{"formula": "orthorhombic LiBiCl2Br2", "sg": "Cmmm, #65", "case": "free-standing 2D crystal, 1 monolayer", "xc": "PBE+D3(BJ)", "VBM depth below vacuum [eV]": 6.71}
{"formula": "orthorhombic Sb2S3", "sg": "Pnma, #62", "case": "free-standing 2D crystal, 1 monolayer", "xc": "HSE06@PBE", "VBM depth below vacuum [eV]": 5.73}
{"formula": "cubic Na2PtH6(110) slab", "sg": "Fm-3m, #225", "case": "10.2 Å slab", "xc": "PBEsol", "VBM depth below vacuum [eV]": 6.12}
{"formula": "cubic RbBH4(001) slab", "sg": "F-43m, #216", "case": "10.4 Å slab", "xc": "HSE06", "VBM depth below vacuum [eV]": 7.50}
{"formula": "Si2CGe", "sg": "Pmn21", "case": "(100) surface, 6.9 Å film", "xc": "PBE", "VBM depth below vacuum [eV]": 4.81}
{"formula": "trigonal GaAlNP(11-20) slab", "sg": "P3m1, #156", "case": "5.2 Å slab", "xc": "optB86b-vdW", "VBM depth below vacuum [eV]": 5.50}
{"formula": "tetragonal Mg2CdO3(110) slab", "sg": "I4/mmm, #139", "case": "8.9 Å slab", "xc": "PBEsol", "VBM depth below vacuum [eV]": 4.64}
{"formula": "orthorhombic ZnGeN2", "sg": "Pna21", "case": "(100) surface, 13.6 Å film", "xc": "PBE0@PBE", "VBM depth below vacuum [eV]": 6.83}
{"formula": "monoclinic AgGaAsBr(010) slab", "sg": "Cc, #9", "case": "8.3 Å slab", "xc": "WC", "VBM depth below vacuum [eV]": 4.96}
{"formula": "rhombohedral PbCdTe2(11-20) slab", "sg": "R-3m, #166", "case": "4.5 Å slab", "xc": "PBE", "VBM depth below vacuum [eV]": 4.94}
{"formula": "β-BaZn2As2(101) slab", "sg": "I4/mmm, #139", "case": "11.7 Å slab", "xc": "r²SCAN", "VBM depth below vacuum [eV]": 4.64}
{"formula": "rhombohedral ordered GaP0.2As0.8(11-20) slab", "sg": "R3m, #160", "case": "6.0 Å slab", "xc": "PBEsol", "VBM depth below vacuum [eV]": 5.08}
{"formula": "R-Nb2O5(110) slab", "case": "7.3 Å slab", "xc": "HSE06@PBE", "VBM depth below vacuum [eV]": 7.95, "measured": "Nb2O5 (phase not stated): ionisation energy 7.79 eV"}
{"formula": "wurtzite ZnS(10-10) slab", "case": "16.4 Å slab", "xc": "PBE+D3", "VBM depth below vacuum [eV]": 5.94, "measured": "ZnS (phase not stated): ionisation energy 7.6 eV"}
{"formula": "H5As3O10", "sg": "P-1", "case": "sheet, 2 layers", "xc": "rev-vdW-DF2", "VBM depth below vacuum [eV]": 7.66}
{"formula": "rhombohedral AsSbSeTe2", "sg": "R3m, #160", "case": "free-standing 2D crystal, 1 monolayer", "xc": "LDA", "VBM depth below vacuum [eV]": 5.12}
{"formula": "rhombohedral WSeTe", "sg": "R3m, #160", "case": "free-standing 2D crystal, 2-layer slab", "xc": "PBE0@PBE", "remark": "doubtful", "VBM depth below vacuum [eV]": 5.84}
{"formula": "rhombohedral LiYS2(11-20) slab", "sg": "R-3m, #166", "case": "7.7 Å slab", "xc": "HSE06@PBE", "VBM depth below vacuum [eV]": 5.69}
{"formula": "K2PtH4", "sg": "I4/mmm", "case": "(100) surface, 5.7 Å film", "xc": "LDA", "VBM depth below vacuum [eV]": 4.82}
{"formula": "Si3C2Ge", "sg": "C2221", "case": "(110) surface, 9.1 Å film", "xc": "HSE06@PBE", "VBM depth below vacuum [eV]": 4.93}
{"formula": "monoclinic ordered GeS0.5Se0.5", "sg": "P2_1/m, #11", "case": "free-standing 2D crystal, 1 monolayer", "xc": "PBE0@PBE", "VBM depth below vacuum [eV]": 5.23, "measured": "GeS0.5Se0.5 (alloy, Pnma): ionisation energy 5.6 eV (XPS)"}
{"formula": "Rb2LiFeF6", "sg": "P-3m1", "case": "(11-20) surface, 9.1 Å film", "xc": "PBE", "VBM depth below vacuum [eV]": 5.78}
{"formula": "rock-salt RbBr(110) slab", "case": "14.9 Å slab", "xc": "PBE0@PBE", "VBM depth below vacuum [eV]": 6.74}
{"formula": "GaSb", "case": "thin film exposing the (110) face, thickness ≈ 9 Å, As substituted for the outermost Sb", "xc": "PBE", "VBM depth below vacuum [eV]": 4.72}
{"formula": "monoclinic CaBrCl(110) slab", "sg": "P2/m, #10", "case": "14.2 Å slab", "xc": "PBEsol", "VBM depth below vacuum [eV]": 6.95}
{"formula": "HfSiO4", "sg": "Cmmm", "case": "(010) surface, 13.0 Å film", "xc": "r2SCAN+D3(BJ)-ATM", "VBM depth below vacuum [eV]": 7.49}
{"formula": "ferroelectric orthorhombic HfO2(100) slab", "case": "5.3 Å slab", "xc": "PBE", "VBM depth below vacuum [eV]": 7.25}
{"formula": "Sb2SeTe2", "sg": "R3m", "case": "sheet, 1 layer", "xc": "r2SCAN+rVV10", "remark": "doubtful", "VBM depth below vacuum [eV]": 5.63}
{"formula": "monoclinic K6Cl5Br(110) slab", "sg": "P2/m, #10", "case": "3.9 Å slab", "xc": "HSE06", "VBM depth below vacuum [eV]": 6.47}
{"formula": "cubic CsKSnCl6(110) slab", "sg": "F-43m, #216", "case": "7.4 Å slab", "xc": "PBE", "VBM depth below vacuum [eV]": 7.18}
{"formula": "rhombohedral In2CS(11-20) slab", "sg": "R3m, #160", "case": "7.6 Å slab", "xc": "PBEsol", "VBM depth below vacuum [eV]": 4.97}
{"formula": "rhombohedral ordered ZnS0.4Te0.6(11-20) slab", "sg": "R3m, #160", "case": "6.1 Å slab", "xc": "PBEsol", "VBM depth below vacuum [eV]": 5.48}